{"formula": "BaSn7S8(01-12) surface", "sg": "R3, #146", "xc": "r²SCAN+rVV10", "remark": "perhaps lowered by a distortion", "surface energy σ [J/m²]": 0.5}
{"formula": "V2O5 (divanadium pentoxide)", "sg": "P4, #75", "xc": "r²SCAN+rVV10", "cell volume per atom [Å³/atom]": 12, "measured": "V2O5 (Pmmn): volume = 12.65 Å³/atom (diffraction)"}
{"formula": "Ba4Al6O13", "sg": "C2, #5", "xc": "r2SCAN meta-GGA", "cell volume per atom [Å³/atom]": 17}
{"formula": "LiAlB4", "sg": "P6/mmm, #191", "case": "spin-orbit: if heavy", "xc": "r2SCAN meta-GGA", "r2SCAN logarithmically averaged phonon energy ħω_log, with the spin-orbit coupling correction if any [meV]": 61.7, "clean-limit London penetration depth (r2SCAN, with any spin-orbit correction) [nm]": 38, "intrinsic coherence length ξ_0 (r²SCAN, SOC-corrected where applicable) [nm]": 54, "r2SCAN Fermi-surface spread of the superconducting gap Δ_k, including any spin-orbit correction [%]": 125, "electron–phonon coupling constant times mean square phonon energy (r2SCAN, including any spin–orbit correction) [meV²]": 3275}
{"formula": "HfZrOs2", "sg": "Amm2, #38", "xc": "r2SCAN meta-GGA", "ρ_calc [g/cm^3]": 15.06, "energy above the convex hull of competing phases [meV/atom]": 429, "cohesive energy of the solid [eV per atom]": 7.34, "N(E_F) [per eV per atom]": 0.75}
{"formula": "BaSi2O5", "sg": "Pnma", "xc": "r²SCAN+rVV10", "cell volume per atom [Å³/atom]": 15, "measured": "volume = 15.05 Å³/atom (diffraction)"}
{"formula": "LiNi4Be3(211) surface", "sg": "Im-3m, #229", "case": "without spin polarization", "xc": "r2SCAN meta-GGA", "vacuum work function [eV]": 4.0}
{"formula": "Zn9Ga4Te11", "sg": "Pm, #6", "xc": "r²SCAN+rVV10", "shear modulus [GPa]": 25, "Young modulus [GPa]": 65}
{"formula": "SrCaBr2F2", "sg": "P4mm, #99", "xc": "the Bethe-Salpeter equation (on r²SCAN's bands)", "Bethe-Salpeter binding energy E_b of the first singlet exciton [eV]": 0.671, "energy of the first bright exciton relative to the lowest singlet exciton [meV]": 81, "splitting between the lowest singlet and the first non-dark singlet [meV]": 28, "total oscillator strength density of the lowest-lying bright exciton [per nm³]": 5.20, "oscillator strength f of the lowest-energy bright exciton, maximized over light polarization [per nm³]": 7.8, "energy of the lowest singlet exciton relative to the lowest triplet [meV]": 115.5}
{"formula": "CaGe3Se4", "sg": "R3, #146", "xc": "HSE06 hybrid DFT", "cell volume per atom [Å³/atom]": 26}
{"formula": "Cs4Hf2OF12", "sg": "P1, #1", "xc": "r²SCAN+rVV10", "ΔH_f [eV per atom]": -3.4}
{"formula": "TaVO4", "sg": "Cmmm, #65", "case": "double counting: following, bands: r2scan, kelvin: 600, wavelength: 633", "xc": "r²SCAN+DMFT at 600 K with no U on the anions", "reflectance at a wavelength of 633 nm from dynamical mean-field theory [%]": 18, "α(633 nm) from DMFT [per μm]": 3.4, "E(α = 5 μm⁻¹) in DMFT (insulator) [eV]": 2.1, "solar-weighted absorptance of the 200-nm-thick insulator film from dynamical mean-field theory [%]": 48}
{"formula": "PbBi2MgTi2O9", "sg": "P3c1, #158", "case": "gap: HSE06, wavelength: 450, thickness: 500", "xc": "r²SCAN with independent particles and HSE06's gap", "spread of the absorption onset energy E_onset between polarisations [eV]": 0.01, "absorption coefficient at 450 nm [per μm]": 0.00, "theoretical maximum solar cell efficiency for a film 500 nm thick [%]": 0.0, "electronic contribution to the relative permittivity at the independent-particle level": 5.65, "Abbe's number": 19.6}
{"formula": "Cs2Ba4Zn5Sn29", "sg": "R3", "xc": "r²SCAN+rVV10", "shear modulus [GPa]": 24, "Young modulus [GPa]": 60}
{"formula": "zinc aluminate spinel", "sg": "Fd-3m, #227", "xc": "r2SCAN meta-GGA", "shear modulus [GPa]": 110, "Young modulus [GPa]": 282, "measured": "shear modulus = 95.1 GPa (gahnite, Voigt-Reuss-Hill average, Brillouin scattering), Young's modulus = 230 GPa (ceramic)"}
{"formula": "Y2AsBr2", "sg": "P63/mmc, #194", "xc": "Meep, on r²SCAN", "wire-grid polarizer extinction ratio at 193 nm [dB]": 33.4, "wire-grid polarizer transmittance at 193 nm [%]": 27}
{"formula": "Li2Mg4InGa3Al2Te10", "sg": "P2, #3", "xc": "HSE06 hybrid DFT", "calculated minimum direct energy gap [eV]": 0.72, "calculated band gap in the presence of spin-orbit coupling [eV]": 0.70}
{"formula": "Sr3Mg2CdZn3Sb6", "sg": "P3m1, #156", "xc": "r2SCAN meta-GGA", "cell volume per atom [Å³/atom]": 29}
{"formula": "Be2Ga4Sn2SiO14", "sg": "P21, #4", "xc": "HSE06 hybrid DFT", "calculated energy gap [eV]": 4.7}
{"formula": "Sb2TeS2", "sg": "Pnma, #62", "xc": "r²SCAN+rVV10", "ΔH_f [eV per atom]": -0.2}
{"formula": "TaSbO4", "sg": "Pna21, #33", "xc": "r²SCAN+rVV10", "calculated energy gap [eV]": 3.4, "measured": "band gap = 3.7 eV (powder, diffuse reflectance)"}
{"formula": "Lu5TiPt6(120) surface", "sg": "Amm2, #38", "xc": "r2SCAN meta-GGA", "surface energy σ [J/m²]": 1.4}
{"formula": "LaSn3 (lanthanum tristannide)", "sg": "Cmcm, #63", "xc": "r2SCAN meta-GGA", "calculated energy gap [eV]": 0.0, "measured": "LaSn3 (Pm-3m): band gap = 0 eV (a metal, no gap)"}
{"formula": "CaHgSi", "sg": "F-43m", "case": "(100) surface", "xc": "r2SCAN meta-GGA", "surface energy σ [J/m²]": 0.6}
{"formula": "CoNi4Zn2Si8", "sg": "I-4m2, #119", "xc": "r2SCAN meta-GGA", "shear modulus [GPa]": 60, "Young modulus [GPa]": 162}
{"formula": "BaSr3Mn4O12", "sg": "R-3m, #166", "xc": "r²SCAN, with HSE06's ε∞", "ω_max(Γ) with LO–TO splitting [1/cm]": 772, "maximum principal refractive index n_max": 2.75}
{"formula": "MgSi10N14", "sg": "P21/m, #11", "case": "temperature: 300", "xc": "Boltzmann equation in r²SCAN", "minimum over directions of the r2SCAN lattice thermal conductivity (LTC) at 300 K [W/mK]": 24.54, "average frequency-normalised phonon broadening at 300 K at the r2SCAN level [%]": 0.3, "relative coherence contribution to the lattice thermal conductivity at 300 K (BTE, r2SCAN) [%]": 1.04}
{"formula": "AgAlTe2 (silver aluminum ditelluride)", "sg": "I-42d, #122", "case": "(110)-oriented surface", "xc": "r²SCAN+rVV10", "valence band maximum below the vacuum level [eV]": 5.6}
{"formula": "CsGaOCl2", "sg": "Pbcm", "xc": "HSE06 hybrid DFT", "magnetization M [Bohr magnetons per atom]": 0.0}
{"formula": "potassium β-alumina (KAl11O17)", "xc": "r²SCAN, of the electrons alone, at long wavelengths", "refractive index anisotropy (Δn)": 0.030, "refraction index": 1.646, "measured": "refractive index = 1.64 (beta alumina, at 589 nm, along c)"}
{"formula": "NiZnAl4(103) surface", "sg": "P4/mmm, #123", "case": "without spin polarization", "xc": "r2SCAN meta-GGA", "surface energy σ [J/m²]": 1.0}
{"formula": "CaSn(BO3)2", "sg": "R-3", "xc": "r2SCAN meta-GGA", "compression modulus [GPa]": 129}